- Cd3 Pt1 in Pmmm, orthorhombic: GGA-PBEsol intrinsic resistivity at 300 K 7.2 μΩ·cm
- TaW2ReP4 in P-6m2: GGA-PBEsol intrinsic resistivity at 300 K 29.9 μΩ·cm
- TaReMoP3 in Cm: r2SCAN meta-GGA intrinsic resistivity at 300 K 19.7 μΩ·cm
- Nb2 Si2 Ta1 in P4/mbm, tetragonal: r2SCAN meta-GGA intrinsic resistivity at 300 K 45.7 μΩ·cm
- TaNb3Mo3Al in R3: r2SCAN meta-GGA intrinsic resistivity at 300 K 55.2 μΩ·cm
- Au1 Si1 Sr1 in P63/mmc, hexagonal: GGA-PBEsol intrinsic resistivity at 300 K 30.3 μΩ·cm
- fluorite-type PtGa2 in Fm-3m, cubic, uniaxial [001] strain of +2%, laterally clamped: GGA-PBEsol intrinsic resistivity at 300 K 11.7 μΩ·cm; vs measured: unstrained PtGa2 (Fm-3m): resistivity = 19.05 μΩ cm (single crystal, 293 K, four-probe)
- Au7 Ni1 in Fm-3m, cubic: GGA-PBEsol intrinsic resistivity at 300 K 4.5 μΩ·cm
- Rh1 W4 in R-3m, rhombohedral: r2SCAN meta-GGA intrinsic resistivity at 300 K 47.9 μΩ·cm
- Ag2 Ge1 Si1 Sr2 in P4mm, tetragonal: GGA-PBEsol intrinsic resistivity at 300 K 37.4 μΩ·cm
- Cu3 Ni1 in Cmmm, orthorhombic: GGA-PBEsol intrinsic resistivity at 300 K 2.9 μΩ·cm; vs measured: Cu0.75Ni0.25 (alloy, Fm-3m): resistivity = 30.6 μΩ cm (polycrystal, 293 K, annealed, nominal composition)
- In1 Ni2 Sc1 in Fm-3m, cubic: GGA-PBEsol intrinsic resistivity at 300 K 13.9 μΩ·cm
- Ir3 Ti4 V1 in I4/mmm, tetragonal: r2SCAN meta-GGA intrinsic resistivity at 300 K 34.4 μΩ·cm
- Mg1 Zr3 in Pmm2, orthorhombic: GGA-PBEsol intrinsic resistivity at 300 K 110.0 μΩ·cm
- antiperovskite Sc3InN: r2SCAN meta-GGA intrinsic resistivity at 300 K 21.5 μΩ·cm
- AgLaPt in P4/nmm, on the lattice of MgLaPt: r2SCAN meta-GGA intrinsic resistivity at 300 K 18.9 μΩ·cm